Q: What does r2SCAN meta-GGA give for LaIrPt2Si (#99)?
A: The volume is 18.5 Å³ per atom.

Task: estimate the r2SCAN meta-GGA result for LiAg2AuSi2P4 (#5).
Answer: volume 18.2 Å³ per atom

Q: What does r2SCAN meta-GGA give for Mg3VO2N2 (R-3m)?
A: The volume is 9.2 Å³ per atom.

Task: estimate the r2SCAN+rVV10 result for HfZrNbTe2 (I4mm).
Answer: volume 24.3 Å³ per atom

Q: What does r2SCAN0 give for YAM (YAM)?
A: The volume is 13.4 Å³ per atom.
In the lab, Y4Al2O9 (P21/c) shows a volume of 13.60 Å³/atom (293 K, diffraction).

Q: What does DFT (PBEsol) give for Mg2TaN3 (Cmc21)?
A: The volume is 13.1 Å³ per atom.

Task: estimate the r2SCAN meta-GGA result for SrErAl3SiO3N4 (#186).
Answer: volume 12.2 Å³ per atom

Task: estimate the r2SCAN meta-GGA result for hexagonal tungsten carbide (#187).
Answer: volume 10.4 Å³ per atom
In experiments on it, the volume is 10.38 Å³/atom (diffraction).

Task: estimate the r2SCAN meta-GGA result for AlBN2 (#3).
Answer: volume 9.2 Å³ per atom

Q: What does r2SCAN meta-GGA give for YCoC (#47)?
A: The volume is 15.3 Å³ per atom.

Task: estimate the r2SCAN meta-GGA result for LiLaMg2 (#129).
Answer: volume 25.7 Å³ per atom

Task: estimate the r2SCAN meta-GGA result for ZrCuSiAs (#129).
Answer: volume 16.1 Å³ per atom

Task: estimate the r2SCAN+rVV10 result for AgAuHg (#107).
Answer: volume 18.5 Å³ per atom

Task: estimate the r2SCAN meta-GGA result for HfZrON2 (#73).
Answer: volume 12.8 Å³ per atom

Task: estimate the r2SCAN+rVV10 result for K4Hf2(O2)F10 (#12).
Answer: volume 17.6 Å³ per atom

Q: What does r2SCAN meta-GGA give for LiZrCoSi (F-43m)?
A: The volume is 13.1 Å³ per atom.

Q: What does r2SCAN+rVV10 give for In4GaN5 (#33)?
A: The volume is 14.6 Å³ per atom.

Q: What does r2SCAN+U give for Mn4Al3As3TeSe3 (#31)?
A: The volume is 25.2 Å³ per atom.

Task: estimate the r2SCAN meta-GGA result for Al2SnSi2O8 (C2/c).
Answer: volume 13.9 Å³ per atom

Task: estimate the r2SCAN meta-GGA result for 3R-AgRhO2.
Answer: volume 12.8 Å³ per atom

Task: estimate the r2SCAN meta-GGA result for TiPdSb (F-43m).
Answer: volume 20.1 Å³ per atom

Task: estimate the r2SCAN meta-GGA result for samarium disulfide (#12).
Answer: volume 24.3 Å³ per atom

Q: What does r2SCAN+U give for KPb2MgZnV3O12 (#73)?
A: The volume is 13.3 Å³ per atom.

Q: What does r2SCAN meta-GGA give for Ag2PdO3 (R3c)?
A: The volume is 13.4 Å³ per atom.

Task: estimate the r2SCAN meta-GGA result for NaTlMg6S8 (Fm-3m).
Answer: volume 18.6 Å³ per atom

Q: What does r2SCAN+rVV10 give for tungsten diselenide (#187)?
A: The volume is 20.7 Å³ per atom.
Measurements on WSe2 (P63/mmc) find a volume of 20.15 Å³/atom (diffraction).

Q: What does r2SCAN meta-GGA give for germanium telluride (#198)?
A: The volume is 27.5 Å³ per atom.
In experiments on GeTe (Fm-3m), the volume is 26.81 Å³/atom (diffraction).

Task: estimate the r2SCAN meta-GGA result for Be6TiGe2O12 (#2).
Answer: volume 9.6 Å³ per atom

Q: What does r2SCAN meta-GGA give for CuMgVO4(OH) (#19)?
A: The volume is 10.4 Å³ per atom.

Task: estimate the r2SCAN meta-GGA result for Sm2BiTe (R-3m).
Answer: volume 32.0 Å³ per atom

Q: What does r2SCAN meta-GGA give for Ti6PtPb (#115)?
A: The volume is 17.1 Å³ per atom.

Q: What does DFT (PBEsol) give for Zr4NbGe2Si (I4/mcm)?
A: The volume is 18.5 Å³ per atom.